DFT results

compound, space group, case, functional, remark, result, lab value
CoCu₅(0 0 1) surface, P2/m, 18.5 Å slab, RPBE, -, work function φ 4.7 eV, -
ullmannite-type PdSbTe, -, "Pt substituting for Pd, 1-in-8 replacement", DFT-r2SCAN, doubtful: it includes the strain energy of another functional's geometry, ΔE_sub -0.2 eV, -
A15 Ti3Ir, Pm-3n, "Ni substituting for Ir, 1 in 8", DFT-PBE, -, "unit-cell edge length a 5.008 Å; doped-site bond distance d_avg, averaged over the 12 nearest neighbours 2.791 Å; volume change per atom -0.471 %", -
GeSiW₂(112̄0) surface, P6̄m2, 6.3 Å slab, DFT-PBE, -, computed bandgap energy 0.0 eV, -
GeN₈Si₅, I4̄, -, r²SCAN+rVV10, doubtful: it includes the strain energy of another functional's geometry, formation energy -1.1 eV per atom, -
herzenbergite (tin monosulfide), -, "(1 1 0)-oriented surface, 5.7 Å slab", PBE0@PBE, -, computed bandgap energy 2.1 eV, "bulk SnS (Pnma): band gap 1.01 eV (powder, diffuse reflectance spectroscopy)"
Nb₃W, Pmmm, "Ta substituting for Nb (site 2 of 3), -0.8% equibiaxial strain in (100) ∥ cubic {110}, replacing 1 in every 24", WC, doubtful: it includes the strain energy of another functional's geometry, ΔE_sub 0.0 eV, -
AgCuIn₄, Cmme, -, DFT-PBEsol, without LO-TO splitting, top zone-centre optical mode 215 cm^-1, -
Al₂As₅GaIn₂, Pm, -, SCAN, doubtful: it includes the strain energy of another functional's geometry, formation energy -0.4 eV per atom, -
AlGeNa(1 0 0) surface, P4/nmm, 12.4 Å slab, DFT-r2SCAN, -, surface energy 0.6 J m⁻², -
Ba₂LaO₆Sb(0 1 0) surface, C2/m, 12.1 Å slab, DFT-PBEsol, -, surface energy 1.2 J m⁻², -
Pt2Se3Te, P-3m1, "neutral Se vacancy (site 2 of 3), 36-atom cell", PBE+D3(BJ), -, electronic density of states near the Fermi level (within about 0.4 eV) 0.357 states/eV per atom, -
C₂Si₃Sn, Cm, -, DFT-r2SCAN, -, cell volume per atom 16 Å³ per atom, -
cadmium indate (CdIn₂O₄), I4₁/amd, "Ga substituting for Cd, 1-in-4 replacement", optB88-vdW, doubtful: it includes the strain energy of another functional's geometry, ΔE_sub -0.6 eV, -
vacancy-ordered double perovskite cesium hexachlorostannate(1 1 1) surface, Fm3̄m, 12.4 Å slab, DFT-PBE, -, ionization potential 6.9 eV, -
rock-salt ScN, Fm-3m, "Gd substituting for Sc, 1 in 16", DFT-PBE, -, "unit-cell edge length a 4.551 Å; doped-site bond distance d_avg, averaged over the 6 nearest neighbours 2.348 Å; volume change per atom 2.250 %", -